Simulation summary

crystal; space group; method; remark; result; measured
ReSeBr3; C2/m; r2SCAN+rVV10; -; "max. atomic moment 0.35 μB; magnetic polarization J 0.00 T; energy advantage of parallel spin alignment over the best alternative arrangement -9 meV per magnetic atom"; -
NaMn₄SbSe₃; Imm2; r2SCAN; -; "max. atomic moment 4.17 μB; magnetic polarization J 0.00 T; energy advantage of parallel spin alignment over the best alternative arrangement -273.9 meV per magnetic atom"; -
Ba₂NiPoO₆; Fm3̄m; PBE0; -; "max. atomic moment 1.70 μB; magnetic polarization J 0.00 T; energy advantage of parallel spin alignment over the best alternative arrangement -57 meV per magnetic atom"; -
Ac₂NiTcO₆; P4/mbm; r2SCAN+U; -; "max. atomic moment 1.64 μB; magnetic polarization J 0.00 T; energy advantage of parallel spin alignment over the best alternative arrangement -119 meV per magnetic atom"; -
Ni2InSbO6; R3; r2SCAN; -; "max. atomic moment 1.62 μB; magnetic polarization J 0.00 T; energy advantage of parallel spin alignment over the best alternative arrangement -35 meV per magnetic atom"; ordered moment = 1.89 μB (trigonal corundum-related Ni3TeO6 type, for Ni, 1.7 K, neutron powder diffraction)
KTi2F6; Fm-3m; r2SCAN+U; -; "max. atomic moment 1.29 μB; magnetic polarization J 0.26 T; energy advantage of parallel spin alignment over the best alternative arrangement 8 meV per magnetic atom"; -
BaMnAs; P4/nmm; r2SCAN; -; "max. atomic moment 3.90 μB; magnetic polarization J 0.00 T; modulus of the electron spin polarization P(EF) 0.0 %; energy advantage of parallel spin alignment over the best alternative arrangement -213 meV per magnetic atom"; -
Cs₂CuMnS₄; I4̄; PBE; -; "max. atomic moment 1.84 μB; magnetic polarization J 0.10 T; energy advantage of parallel spin alignment over the best alternative arrangement 26 meV per magnetic atom"; -
CuMn₂F₆; P2₁/c; r2SCAN+U; -; "max. atomic moment 4.21 μB; magnetic polarization J 0.00 T; energy advantage of parallel spin alignment over the best alternative arrangement -39 meV per magnetic atom"; -
Cu₇O₈; Immm; r2SCAN; -; "max. atomic moment 0.74 μB; magnetic polarization J 0.19 T; modulus of the electron spin polarization P(EF) 53 %"; -
K2ReI6; Fm-3m; r2SCAN; -; "max. atomic moment 2.13 μB; magnetic polarization J 0.00 T; energy advantage of parallel spin alignment over the best alternative arrangement -19 meV per magnetic atom"; -
Cs₂GdGaSe₄; Fddd; r2SCAN+rVV10; -; "max. atomic moment 6.99 μB; magnetic polarization J 0.19 T; energy advantage of parallel spin alignment over the best alternative arrangement 0.0 meV per magnetic atom"; -
V₂Pt; P6₃/mmc; PBE; -; "max. atomic moment 1.12 μB; magnetic polarization J 0.00 T; modulus of the electron spin polarization P(EF) 0.0 %; energy advantage of parallel spin alignment over the best alternative arrangement -46 meV per magnetic atom"; -
FeO(OH); Imm2; r2SCAN; -; "max. atomic moment 3.53 μB; magnetic polarization J 0.00 T; energy advantage of parallel spin alignment over the best alternative arrangement -373 meV per magnetic atom"; "FeO(OH) (Pnma): ordered moment = 3.64 μB (for Fe, at 65 K, by neutron diffraction, on a powder); FeO(OH) (goethite, Pnma): saturation magnetisation = 0.0025 T (weak moment from uncompensated spins at vacancies)"
FeSn2F6; P1; r2SCAN+U; the magnetic order is undecided; "max. atomic moment 3.46 μB; magnetic polarization J 0.00 T; energy advantage of parallel spin alignment over the best alternative arrangement 0.0 meV per magnetic atom"; -
Rb₄EuSi₂Se₆; C2; PBE; -; "max. atomic moment 6.87 μB; magnetic polarization J 0.19 T; energy advantage of parallel spin alignment over the best alternative arrangement 0.0 meV per magnetic atom"; -